Calculated properties

Crystal  Symmetry  expt.  Method  Atomic volume [Å³ per atom]
SrAg$_3$Ga$_2$  C2/m, monoclinic  -  r²SCAN  21.4
Cs3WCl8  Cmc21  -  r2SCAN+U+rVV10  32.2
Tb(NO$_3$)$_3$  P2$_1$/c, monoclinic  -  r2SCAN+rVV10  12.2
CuAu$_2$InO$_6$  C2/c, monoclinic  -  r2SCAN+U+rVV10  12.7
Rh5CuIn6  P2/m  -  r²SCAN  16.5
Y$_5$Cu$_2$Te  I4/mcm, tetragonal  -  r²SCAN  25.4
Mn(NH$_2$)$_2$F$_2$  C2/m, monoclinic  -  r2SCAN+rVV10  7.9
C$_{18}$H$_{16}$Cl$_4$N$_2$O$_2$  P-1, triclinic  volume = 11.04 Å³/atom (273 K, diffraction)  r2SCAN+rVV10  10.4
K$_3$Cu$_2$VCl$_9$  P-3m1, trigonal  -  r2SCAN+U  23.3
K$_2$PuO$_3$  C2/m, monoclinic  -  r2SCAN+U  17.3
CuZnBr4  I-4  -  r2SCAN+rVV10  28.4
K$_3$Ca$_2$VF$_9$  P-3m1, trigonal  -  r2SCAN+U  16.1
Ca3Pt4Ge4  Immm  -  r²SCAN  18.8
Cs$_2$Cd$_3$ZnF$_{12}$  R-3m, rhombohedral  -  r²SCAN  18.2
Ba$_3$LaIrO$_6$  R-3c, rhombohedral  -  r²SCAN  16.8
Na$_2$AgMgBr$_5$  Cmc2$_1$, orthorhombic  -  r2SCAN+rVV10  26.5